Computed values

Measurements on AsISe (P21/c) find a volume of 30.09 Å³/atom (diffraction). rVV10 gives monoclinic AsISe (P21/m) a V/N of 31.1 Å3/atom.
PBEsol predicts that double perovskite AlO6Sr2Ta (-2.4% uniaxial strain along [001]) has a V/N of 11.6 Å3/atom.